Computed values

formula & space group & system & method & remark & result & measured \\
\hline
Mn2CoNi & Fm-3m & at 6 GPa & PBEsol & - & length of lattice vector a 5.656 Å; ρ 8.352 g/cm3; avg. NN distance r$_{NN}$ 2.449 Å; avg. NN distance at the Mn site (8 neighbors) 2.449 Å & - \\
zinc metasilicate & No. 155 & +2.4% axial strain in the [0001] direction & rigid-ion Morse (force field) & - & V/N 9.1 A^3/atom & unstrained ZnSiO3 (C2/c): volume = 11.05 Å³/atom (diffraction) \\
bismuth & No. 129 & - & PET-OMat-S (machine-learned potential) & without LO-TO splitting & ω$_{max}$(Γ) 60 cm^-1 & Bi (phase not stated): highest zone-centre phonon = 97 cm⁻¹ (single crystal, A1g mode, Raman spectroscopy) \\
VZr$_{2}$TaSi$_{4}$ & No. 25 & - & PBEsol & - & theoretical band-gap energy 0.00 eV & - \\
Ga$_{2}$NP & No. 8 & +1% axial strain in the [001] direction & PBE+D3(BJ) & - & elastic strain energy 0.749 meV per atom; uniaxial tensile stress (negative in compression) 1.533 GPa & - \\
ZrNb2CN2 & Immm & - & SCAN & - & density of states within about 0.2 eV of the Fermi energy 0.360 states/eV per atom & - \\
YSc$_{5}$GaN$_{7}$ & No. 8 & (001)-plane biaxial strain: +2.4% & PBEsol & - & V/N 11.8 A^3/atom & - \\
Al4Se3S & P3m1 & on the lattice of Ga4Se3S & PBE+D3(BJ) & - & CBM effective mass 0.44 m_e & - \\